{"formula": "La4Cu4O4SSe3", "sg": "P4mm", "case": "+0.8% uniaxial strain along [110]", "xc": "GW (G₀W₀@HSE06)", "computed E_gap [eV]": 2.80}
{"formula": "Sr2CaRuO6", "sg": "I4/m", "xc": "PBEsol+DMFT", "computed E_gap [eV]": 0.00}
{"formula": "InB3N2Sb2", "sg": "Pmm2", "case": "on the lattice of InB3N2As2", "xc": "HSE", "computed E_gap [eV]": 0.26}
{"formula": "MgZn2O3", "sg": "P3m1", "observed": "MgZn2O3 (alloy, P63mc): band gap = 3.99 eV (film, optical transmission)", "xc": "optB86b-vdW", "computed E_gap [eV]": 1.27}
{"formula": "CeAg3Bi2", "sg": "P-3m1", "xc": "GGA-PBEsol", "computed E_gap [eV]": 0.00}
{"formula": "Sc2Ti6N", "sg": "Fm-3m", "case": "+1.5% uniaxial strain along [001]", "xc": "r²SCAN", "computed E_gap [eV]": 0.00}
{"formula": "HfSnSeTe3", "sg": "Pm", "xc": "rVV10", "computed E_gap [eV]": 0.00}
{"formula": "VGeO4", "sg": "I-4", "xc": "optB86b-vdW", "remark": "doubtful: the gap is so narrow that the bands may be crossed or inverted", "computed E_gap [eV]": 0.04}
{"formula": "PbCdS2", "sg": "P3m1", "case": "at 0.5 GPa", "xc": "HSE06@PBE", "computed E_gap [eV]": 1.79}
{"formula": "Ge2Si3C7", "sg": "Amm2", "case": "at 1 GPa", "xc": "HSE", "computed E_gap [eV]": 0.00}
{"formula": "MgZrZn", "sg": "P4/nmm", "xc": "PBEsol+SOC", "computed E_gap [eV]": 0.00}
{"formula": "CsTlTaCl6", "sg": "P3m1", "xc": "GGA-PBEsol", "computed E_gap [eV]": 0.00}
{"formula": "ScMnCl5", "sg": "C2/c", "case": "spins parallel", "xc": "LDA+U", "remark": "doubtful: it relaxed to a cell whose proportions differ from the given one's by over 8%", "computed E_gap [eV]": 2.92}
{"formula": "cubic GeTe", "sg": "Fm-3m", "observed": "GeTe (R3m): optical gap = 0.8 eV (crystalline, approximate absorption edge, probably Burstein-shifted above the true gap)", "xc": "optB86b-vdW", "computed E_gap [eV]": 0.37}
{"formula": "Li2BiSbS2Cl4", "sg": "Amm2", "xc": "DD-r²SCANH", "computed E_gap [eV]": 3.24}
{"formula": "BeZn3Se2Te2", "sg": "Pmm2", "xc": "HSE", "computed E_gap [eV]": 2.41}
{"formula": "NbMoSe4", "sg": "P-3m1", "case": "-0.75% uniaxial strain along [11-20]", "xc": "HSE06+D3(BJ)", "computed E_gap [eV]": 0.00}
{"formula": "TlNO2", "sg": "P3121", "case": "-1.2% biaxial strain in the (0001) plane", "xc": "HSE", "computed E_gap [eV]": 3.12}
{"formula": "Ti6RuTeSe", "sg": "P-6", "xc": "revTPSS", "computed E_gap [eV]": 0.00}
{"formula": "C4H10Cl2N10Zn", "sg": "C2/c", "case": "+3.6% biaxial strain in the (001) plane", "xc": "HSE06+D3", "computed E_gap [eV]": 5.71}
{"formula": "antiperovskite Ba3SnO", "sg": "Pm-3m", "xc": "LC-ωPBE", "computed E_gap [eV]": 3.49}
{"formula": "C8H6O4", "sg": "P-1", "xc": "PBEsol0", "computed E_gap [eV]": 4.32}
{"formula": "TiRhCoGe", "sg": "R3m", "case": "+1.6% biaxial strain in the (0001) plane", "xc": "r²SCAN", "computed E_gap [eV]": 0.46}
{"formula": "Sc5Sb", "sg": "Cmmm", "xc": "optB88-vdW", "computed E_gap [eV]": 0.00}
{"formula": "Co5Al6", "sg": "Immm", "case": "+0.8% uniaxial strain along [100]", "xc": "r²SCAN-L", "computed E_gap [eV]": 0.00}
{"formula": "brannerite-type ZnV2O6", "case": "+3% biaxial strain in the (010) plane, other dimensions held", "observed": "unstrained ZnV2O6 (C2/m): band gap = 2.09 eV (powder, diffuse reflectance)", "xc": "HSE", "computed E_gap [eV]": 3.77}
{"formula": "SnO2", "sg": "Fd-3m", "case": "+1.5% shear strain between [110] and [001]", "observed": "unstrained SnO2 (rutile, P42/mnm): band gap = 3.8 eV (powder, UV-vis-NIR diffuse reflectance)", "xc": "HSE06@PBE", "computed E_gap [eV]": 3.61}
{"formula": "C16H48Ge4Al2P2", "sg": "P-1", "xc": "GW (G₀W₀@PBE)", "computed E_gap [eV]": 6.02}
{"formula": "LiHF2", "sg": "R-3m", "xc": "LC-ωPBE", "computed E_gap [eV]": 16.32}
{"formula": "NbMn2Ga", "sg": "Fm-3m", "case": "no spin", "xc": "HSE", "computed E_gap [eV]": 0.00}
{"formula": "Ba2RuCdO6", "sg": "Fm-3m", "xc": "HSE", "computed E_gap [eV]": 0.00}
{"formula": "LaPdPtGe2", "sg": "F222", "case": "I-4m2 order", "xc": "HSE", "computed E_gap [eV]": 0.00}